Computed values

Crystal & Symmetry & Case & lab value & Method & Calculated band gap [eV] \\
\hline
ordered Mg$_{0.5}$Zn$_{0.5}$Se & P3m1 & - & - & GW (G0W0 from PBEsol) & 2.82 \\
HfZr$_2$SiO$_8$ & Pm & - & - & GW (G0W0 from PBE) & 4.55 \\
ordered Ga$_{1.5}$Al$_{0.5}$O$_3$ & Cm & under an applied pressure of 2.5 GPa & Ga1.5Al0.5O3 (alloy, monoclinic beta, C2/m): band gap = 5.15 eV (film, XPS energy loss onset) & DFT-PBE & 2.57 \\
Rh$_2$S$_3$ & R$\bar{3}$c & under an applied pressure of 1.5 GPa & Rh2S3 (orthorhombic, Pbcn) at ambient pressure: band gap = 0.8 eV (thermal gap) & DFT-PBE & 0.45 \\
defect chalcopyrite CdGa$_2$Se$_4$ & - & (001) plane strained biaxially by -1% & unstrained CdGa2Se4 (defect chalcopyrite, I-4): band gap = 2.43 eV (298 K) & rSCAN & 1.93 \\
Ag$_2$In & Pmm2 & (100) plane strained biaxially by +1.2% & - & PBE+D3 & 0.00 \\
icosahedral boron arsenide (B$_6$As) & - & - & band gap = 3.47 eV (0 K, photoluminescence at 8-294 K) & BLYP & 2.44 \\
ZrTi3Si4 & P21/m & - & - & TPSS & 0.00 \\
cubic perovskite SrHfO$_3$ & - & under an applied pressure of 8 GPa & SrHfO3 (cubic perovskite, Pm-3m) at ambient pressure: band gap = 6.1 eV & GW (G0W0 from PBE) & 5.61 \\
PbSrRu2O6 & Imm2 & on the lattice of BaSrRu2O6 & - & PW91 & 0.00 \\
ordered Ti$_{0.5}$Zr$_{0.5}$S$_2$ & P3m1 & ε_[11$\bar{2}$0] = -1.5%, uniaxial & - & DFT-HSE06 & 0.97 \\
CdTe$_5$ & Pmna & - & - & PBEsol+D3(BJ) & 0.00 \\
ScInN2 & R-3m & -1.5% uniaxial strain along [0001] & - & HSEsol+SOC & 3.15 \\
LaPt & Cmcm & - & band gap = 0 eV (a metal, no gap) & WC & 0.00 \\
CaPb$_2$Sb$_2$ & I4/mmm & under an applied pressure of 4 GPa & - & DFT-PBEsol & 0.00 \\
α-GeSe & - & ε_[001] = +0.75%, uniaxial & unstrained GeSe (orthorhombic, Pnma): band gap = 1.16 eV & DFT-HSE06 & 1.42 \\